{"compound": "HgTl2F2", "space_group": "I4/mmm", "method": "r2SCAN", "a [angstrom]": 4.203, "lattice parameter c [angstrom]": 14.12}
{"compound": "PdAl", "space_group": "P213, cubic", "system": "Ga_Al center, 1 in 16", "method": "r2SCAN", "a [angstrom]": 4.867, "mean dopant–neighbour distance over the 7 closest atoms [angstrom]": 2.618, "change in cell volume per atom [%]": 0.122}
{"compound": "MoNi3", "space_group": "P63/mmc", "system": "W substituting for Mo, 1 in 6", "method": "r2SCAN", "a [angstrom]": 5.031, "lattice parameter c [angstrom]": 4.230, "mean dopant–neighbour distance over the 12 closest atoms [angstrom]": 2.538, "change in cell volume per atom [%]": 0.062}
{"compound": "Hf2PtSe3Te3", "system": "Br_Se center (site 2 of 3) in a sheet, 1 in 9", "method": "r2SCAN", "a [angstrom]": 3.840, "b lattice parameter [angstrom]": 19.71, "out-of-plane distance between the outermost atoms [angstrom]": 3.804, "mean dopant–neighbour distance over the 3 closest atoms [angstrom]": 3.063, "change in the in-plane area per atom [%]": -1.004}
{"compound": "Ba2MgAu4Ge3", "space_group": "C222, orthorhombic", "system": "In_Ge center (5-fold site), 1 in 9", "method": "r2SCAN", "a [angstrom]": 6.579, "b lattice parameter [angstrom]": 6.558, "lattice parameter c [angstrom]": 10.85, "mean dopant–neighbour distance over the 5 closest atoms [angstrom]": 2.835, "change in cell volume per atom [%]": 1.316}
{"compound": "Zr2PdBi3", "space_group": "P-4m2, tetragonal", "method": "r2SCAN", "a [angstrom]": 4.078, "lattice parameter c [angstrom]": 8.751, "density [g cm⁻³]": 10.45, "mean nearest-neighbour distance [angstrom]": 2.995, "average distance between Bi and its 5 nearest neighbours [angstrom]": 3.035}
{"compound": "Rh5Pt7", "space_group": "C2/m, monoclinic", "method": "r2SCAN", "a [angstrom]": 11.66, "b lattice parameter [angstrom]": 3.869, "lattice parameter c [angstrom]": 8.706}
{"compound": "Ni3Al2", "space_group": "Fdd2, orthorhombic", "method": "r2SCAN", "a [angstrom]": 8.424, "b lattice parameter [angstrom]": 11.91, "lattice parameter c [angstrom]": 4.601, "density [g cm⁻³]": 6.619, "mean nearest-neighbour distance [angstrom]": 2.417, "minimum distance between any two atoms [angstrom]": 2.388}
{"compound": "rock salt cadmium(II) sulfide", "space_group": "Fm-3m, cubic", "system": "Sb_Cd center, 6.25% Sb", "method": "r2SCAN", "a [angstrom]": 5.476, "mean dopant–neighbour distance over the 6 closest atoms [angstrom]": 2.730, "change in cell volume per atom [%]": 1.231}
{"compound": "lanthanum orthoantimonate", "space_group": "C2/c, monoclinic", "system": "Bi_La center, 1 in 8", "method": "r2SCAN", "a [angstrom]": 7.192, "b lattice parameter [angstrom]": 11.30, "lattice parameter c [angstrom]": 5.094, "mean dopant–neighbour distance over the 8 closest atoms [angstrom]": 2.557, "change in cell volume per atom [%]": -0.390}
{"compound": "HfZr3Sb2As2", "space_group": "P3m1, trigonal", "system": "Bi_As center (next to 6 Zr), 1 in 8", "method": "r2SCAN", "a [angstrom]": 3.966, "lattice parameter c [angstrom]": 13.31, "mean dopant–neighbour distance over the 6 closest atoms [angstrom]": 2.892, "change in cell volume per atom [%]": 2.006}
{"compound": "MnFeGa12", "space_group": "Amm2, orthorhombic", "system": "Zn_Ga center (next to 1 Fe and 10 Ga), 1 in 24", "method": "r2SCAN", "a [angstrom]": 8.876, "b lattice parameter [angstrom]": 7.417, "lattice parameter c [angstrom]": 6.492, "mean dopant–neighbour distance over the 11 closest atoms [angstrom]": 2.749, "change in cell volume per atom [%]": -0.354}
{"compound": "In4Ga3AlSe8", "space_group": "P-42m, tetragonal", "system": "Cd_In center, 1 in 8", "method": "r2SCAN", "a [angstrom]": 8.152, "lattice parameter c [angstrom]": 6.253, "mean dopant–neighbour distance over the 6 closest atoms [angstrom]": 3.110, "change in cell volume per atom [%]": 0.635}
{"compound": "RaZnPF", "space_group": "P4/nmm, tetragonal", "method": "HSE06", "a [angstrom]": 4.216, "lattice parameter c [angstrom]": 9.785, "density [g cm⁻³]": 6.518, "mean nearest-neighbour distance [angstrom]": 2.609, "minimum distance between any two atoms [angstrom]": 2.521}
{"compound": "YScAl2N4", "space_group": "C2/m, monoclinic", "method": "r2SCAN", "a [angstrom]": 10.18, "b lattice parameter [angstrom]": 3.084, "lattice parameter c [angstrom]": 5.532}
{"compound": "NbSiSb", "space_group": "P4/nmm, tetragonal", "method": "r2SCAN", "a [angstrom]": 3.654, "lattice parameter c [angstrom]": 8.216, "density [g cm⁻³]": 7.348, "mean nearest-neighbour distance [angstrom]": 2.703, "minimum distance between any two atoms [angstrom]": 2.584}
{"compound": "Ta4Nb", "space_group": "I4/m", "method": "r2SCAN", "a [angstrom]": 7.386, "lattice parameter c [angstrom]": 3.307, "density [g cm⁻³]": 15.03, "mean nearest-neighbour distance [angstrom]": 2.840, "minimum distance between any two atoms [angstrom]": 2.840}
{"compound": "InSn", "space_group": "P-6m2, hexagonal", "system": "Cd_In center, 1 in 18", "method": "r2SCAN", "remark": "doubtful: the k-mesh, or the interpolation on it, may be too coarse", "a [angstrom]": 3.255, "lattice parameter c [angstrom]": 5.805}
{"compound": "Zr2CuGe4", "space_group": "Cmcm, orthorhombic", "method": "r2SCAN", "a [angstrom]": 3.793, "b lattice parameter [angstrom]": 33.68, "lattice parameter c [angstrom]": 3.775}
{"compound": "pseudobrookite-type magnesium dititanate", "system": "Fe_Mg center, 1 in 6", "method": "r2SCAN", "a [angstrom]": 3.733, "b lattice parameter [angstrom]": 9.720, "lattice parameter c [angstrom]": 10.02, "mean dopant–neighbour distance over the 6 closest atoms [angstrom]": 2.100, "change in cell volume per atom [%]": 0.173}
{"compound": "NpOSe", "space_group": "P4/nmm, tetragonal", "system": "P_Se center, 1 in 8", "method": "PBEsol", "a [angstrom]": 3.798, "lattice parameter c [angstrom]": 6.870, "mean dopant–neighbour distance over the 13 closest atoms [angstrom]": 3.094, "change in cell volume per atom [%]": -1.164}
{"compound": "K2ZnSi2O6", "space_group": "C2221, orthorhombic", "system": "N_O center (site 1 of 4), 1 in 24", "method": "r2SCAN", "a [angstrom]": 6.280, "b lattice parameter [angstrom]": 9.543, "lattice parameter c [angstrom]": 10.52, "mean dopant–neighbour distance over the 2 closest atoms [angstrom]": 1.752, "change in cell volume per atom [%]": 0.515}
{"compound": "Ag2NiGaF8", "space_group": "Cmmm, orthorhombic", "method": "r2SCAN", "a [angstrom]": 7.116, "b lattice parameter [angstrom]": 7.456, "lattice parameter c [angstrom]": 6.107, "density [g cm⁻³]": 5.085, "mean nearest-neighbour distance [angstrom]": 1.955, "minimum distance between any two atoms [angstrom]": 1.883}
{"compound": "Cs2V5O13", "space_group": "I4mm", "method": "r2SCAN", "a [angstrom]": 7.801, "lattice parameter c [angstrom]": 11.74, "experiment": "a = 7.762, c = 11.74 Å (tetragonal, X-ray diffraction)"}
{"compound": "Li2CaMgCl6", "space_group": "R3", "system": "Sb substituting for Mg, 1 in 4", "method": "r2SCAN", "a [angstrom]": 6.574, "lattice parameter c [angstrom]": 17.74, "mean dopant–neighbour distance over the 6 closest atoms [angstrom]": 2.933, "change in cell volume per atom [%]": 2.285}
{"compound": "RuFeRhGa", "space_group": "F-43m", "method": "PBEsol", "a [angstrom]": 5.938}
{"compound": "Hf4O", "space_group": "Fdd2, orthorhombic", "method": "r2SCAN", "a [angstrom]": 10.14, "b lattice parameter [angstrom]": 11.18, "lattice parameter c [angstrom]": 6.440, "density [g cm⁻³]": 13.28, "mean nearest-neighbour distance [angstrom]": 2.248, "minimum distance between any two atoms [angstrom]": 2.231}
{"compound": "CoRhAs2", "space_group": "P21/m, monoclinic", "method": "r2SCAN", "a [angstrom]": 5.475, "b lattice parameter [angstrom]": 3.528, "lattice parameter c [angstrom]": 5.955, "density [g cm⁻³]": 9.001, "mean nearest-neighbour distance [angstrom]": 2.347, "interaxial angle β in the conventional cell [°]": 90.25}
{"compound": "Al3N2As", "space_group": "I-4m2", "system": "Se substituting for As, under -0.75% of biaxial strain in the (001) plane (on the ordered crystal's own axes), 11.1% Se", "method": "PBEsol", "a [angstrom]": 3.395, "lattice parameter c [angstrom]": 14.24, "mean dopant–neighbour distance over the 4 closest atoms [angstrom]": 2.401, "change in cell volume per atom [%]": 0.043}
{"compound": "ytterbium dodecaboride", "space_group": "Fm-3m, cubic", "method": "r2SCAN", "a [angstrom]": 7.463, "density [g cm⁻³]": 4.837, "mean nearest-neighbour distance [angstrom]": 1.796, "minimum distance between any two atoms [angstrom]": 1.715, "experiment": "a = 7.468 Å (cubic dodecaboride, NaCl-type arrangement of Yb and B12, powder, 300 K, x-ray diffraction), density = 4.825 g/cm³ (X-ray density)"}
{"compound": "SrCaGe", "space_group": "P31m, trigonal", "system": "Ba_Sr center, 1 in 9", "method": "r2SCAN", "a [angstrom]": 8.107, "lattice parameter c [angstrom]": 4.885, "mean dopant–neighbour distance over the 15 closest atoms [angstrom]": 3.802, "change in cell volume per atom [%]": 1.046}
{"compound": "ZrW2MoS8", "space_group": "Pmm2, orthorhombic", "method": "r2SCAN+D3(BJ)", "a [angstrom]": 3.246, "b lattice parameter [angstrom]": 12.26, "lattice parameter c [angstrom]": 5.687, "density [g cm⁻³]": 5.953, "mean nearest-neighbour distance [angstrom]": 2.425, "average distance between S and its 3 nearest neighbours [angstrom]": 2.446}